Calculated properties

crystal, symmetry, system, method, remark, result, measured
rhenium monosilicide, P2₁3, -, DFT (r2SCAN), -, average volume per atom 13.5 Å³ per atom, volume = 13.61 Å³/atom (diffraction)
Nb5S2, I4/mmm, -, r2SCAN+D4, -, bulk modulus 102 GPa, -
GeSbSe₂Br, R3̄m, -, r2SCAN+rVV10, -, ρ 5.37 g/cm^3; energy relative to competing phases 65 meV per atom; cohesive energy (E_coh) 3.08 eV/atom, -
Ca3Al2Si3O12, Ia-3d, -, DFT (r2SCAN), -, bulk modulus 171 GPa, "bulk modulus = 168 GPa (grossular garnet, adiabatic)"
V₂SiTe₄, P1̄, -, r2SCAN+rVV10, -, bulk modulus 36 GPa, -
Hf3N4, R-3m, -, DFT (r2SCAN), -, E_form -1.81 eV/atom, -
double perovskite calcium orthotellurate, -, -, DFT (r2SCAN), -, average volume per atom 13.0 Å³ per atom, -
RaBaGaTaO₆, F4̄3m, -, DFT (r2SCAN), -, average volume per atom 13.4 Å³ per atom, -
RbKU₂O₆, Fm3̄m, -, hybrid DFT (HSE06), -, calculated Eg^dir 3.77 eV, -
KAuIn₂SeS₃, P3m1, -, hybrid DFT (HSE06), -, calculated Eg^dir 1.86 eV; calculated band gap including spin-orbit coupling 1.68 eV, -
ScHf₅N₃(010), C2/m, -, DFT (r2SCAN), -, E_surf 2.31 J/m^2, -
In₂Ga₄SeS₅(113̄), Cc, -, r2SCAN+rVV10, -, E_surf 0.69 J/m^2, -
Ba₂Sc₈In₂Ga₂O₃(001), I4/mmm, -, DFT (r2SCAN), -, electron work function 1.80 eV, -
In₂SiO₅, Pnnm, -, hybrid DFT (HSE06), -, calculated Eg^dir 4.00 eV; calculated band gap including spin-orbit coupling 3.87 eV, -
dicobalt silicide, Pnma, Hᵢ defect, DFT (r2SCAN), -, binding energy of a single interstitial H atom -0.58 eV; change in cell volume induced by one extra hydrogen atom 2.3 Å3; change in total magnetic moment of the cell on adding one H atom -0.36 μ_B; net moment loss −ΔM on addition of one H atom 0.36 μ_B, -
Ti₆TaSnO(103), Pmn2₁, -, DFT (r2SCAN), -, E_surf 2.01 J/m^2, -
BaTe, R-3m, -, hybrid DFT (HSE06), -, calculated bandgap energy 2.10 eV, -
AcSi₃(011̄5), R3̄m, -, DFT (r2SCAN), -, electron work function 3.66 eV, -
Lu7AgGe4O20, P-1, -, DFT (r2SCAN), -, average volume per atom 13.4 Å³ per atom, -
CuUO₂Cl₄, P1̄, -, DFT (r2SCAN), -, average volume per atom 22.7 Å³ per atom, -
Al₇Ge₂, R3̄m, -, DFT (r2SCAN), -, ρ 3.72 g/cm^3; cohesive energy (E_coh) 3.54 eV/atom; density of states at the Fermi energy 0.38 per eV per atom, -
RbWF6, R-3, -, DFT (r2SCAN), the magnetic order is undecided, largest local moment 0.43 μ_B; magnetization 0.09 T; energy of the lowest non-ferromagnetic order relative to the ferromagnetic state 0.0 meV per magnetic atom, -
Ba2AlNbO6, Fm-3m, (110) surface, DFT (r2SCAN), -, E_surf 1.13 J/m^2, -
LaY₂Co, Pnma, -, DFT (r2SCAN), -, average volume per atom 27.4 Å³ per atom, -